Calculated properties

- (010)-oriented orthorhombic LISe surface (No. 33), 8.6 Å thick layer: PBE0@PBE calculated bandgap 3.4 eV; vs experiment: bulk LiInSe2 (Pna21): band gap 2.83 eV (300 K, UV-vis-NIR transmission)
- monoclinic AlIn4As3Sb2 (No. 8): PBEsol+D3(BJ) calculated bandgap 0.0 eV
- CsInI2 (P-3m1), (10-10) surface, 9.0 Å film: HSE06@PBE calculated bandgap 3.2 eV
- (010)-oriented orthorhombic HfSnO4 surface (No. 65), 10.2 Å thick layer: PBEsol calculated bandgap 1.3 eV
- cubic BaSr3S4 (No. 221): HSE06 calculated bandgap 3.3 eV
- (110)-oriented common salt surface, 7.9 Å thick layer: PBE calculated bandgap 4.3 eV; vs experiment: bulk NaCl (Fm-3m): band gap 8.6 eV (298 K)
- (0001)-oriented hcp zinc metal surface, 12.3 Å thick layer: PBE+D3(BJ) calculated bandgap 0.0 eV; vs experiment: bulk Zn (P63/mmc): band gap 0 eV (a metal, no gap)
- rhombohedral HgSiCSe (No. 160), ultrathin sheet, 1 ML: PBE+rVV10L calculated bandgap 0.0 eV
- ScInN2, (110) film, about 9 Å thick ({100} on the underlying cubic axes), with Y for the outermost Sc: HSEsol calculated bandgap 0.6 eV
- monoclinic In5GaPSbAs4 (No. 8): HSE06 (remark: doubtful: the step to a band edge, which was taken from another method's bands, may not hold here) calculated bandgap 0.0 eV
- monoclinic YGaAlN3 (No. 4): PBE calculated bandgap 2.5 eV
- (11-20)-oriented wurtzite magnesium monoxide surface (No. 186), 16.5 Å thick layer: LDA calculated bandgap 3.1 eV; vs experiment: bulk MgO (magnesia, Fm-3m): band gap 7.8 eV
- tetragonal KH2N (No. 138): r2SCAN calculated bandgap 3.1 eV
- (11-20)-oriented trigonal InAl2BP4 surface (No. 156), 9.4 Å thick layer: MS2 calculated bandgap 1.3 eV
- SnO (Pmn21), sheet, 3 layers: HSEsol calculated bandgap 2.6 eV; vs experiment: SnO (P4/nmm): optical gap 4.2 eV (nanostructure, 1 layer, electron energy-loss onset)
- (010)-oriented monoclinic In2Al2PAs3 surface (No. 8), 4.1 Å thick layer: PBE0@PBE calculated bandgap 3.1 eV
- (010)-oriented orthorhombic Si3CSn2 surface (No. 44), 11.8 Å thick layer: vdW-DF-cx calculated bandgap 0.0 eV
- niobium(IV) carbide, (0001) slab, ~9 Å thick, outermost Nb replaced by In: PBE calculated bandgap 0.0 eV
- CdPO3, sheet: HSE06 calculated bandgap 3.2 eV
- trigonal CdHgZnSe3 (No. 156): HSE06 calculated bandgap 0.8 eV
- antimonyl bromide, ultrathin sheet: LDA (VWN) calculated bandgap 1.7 eV
- C14 Be2Fe (P63/mmc), (10-10) surface, 10.8 Å film: PBEsol calculated bandgap 0.0 eV; vs experiment: bulk Be2Fe (P63/mmc): band gap 0 eV (a metal, no gap)
- (11-20)-oriented PbSb2O6-type strontium metaantimonate surface, 5.4 Å thick layer: HSE06 calculated bandgap 3.9 eV; vs experiment: bulk SrSb2O6 (P-31m): band gap 5.0 eV (powder, optical)
- SnPbGe6S3Se5, ultrathin sheet: PBEsol calculated bandgap 1.0 eV
- ε-molybdic oxide, ultrathin sheet, 2 monolayers: rev-vdW-DF2 calculated bandgap 1.7 eV; vs experiment: bulk MoO3 (Pnma): optical gap 3.0 eV (optical absorption)
- monoclinic VNbSe4 (No. 14): HSE06 calculated bandgap 0.0 eV
- (110)-oriented tetragonal germanium(IV) selenide surface (No. 122), 6.4 Å thick layer: HSE06@PBE calculated bandgap 2.1 eV; vs experiment: bulk GeSe2 (amorphous): optical gap 2.2 eV (optical absorption)
- cubic barium dichloride (No. 225): HSE06@PBE calculated bandgap 6.8 eV
- rhombohedral NaLiTaNbS6 (No. 146): GW (G0W0@PBEsol) calculated bandgap 1.6 eV
- rhombohedral Al2CTe (No. 160): PBE (remark: doubtful: the gap is so narrow that the bands may be crossed or inverted) calculated bandgap 0.1 eV
- Zr2CoP (P21/m), (010) surface, 5.5 Å film: RPBE calculated bandgap 0.0 eV
- (001)-oriented tetragonal TiNiSi surface (No. 129), 6.2 Å thick layer: PBE calculated bandgap 0.0 eV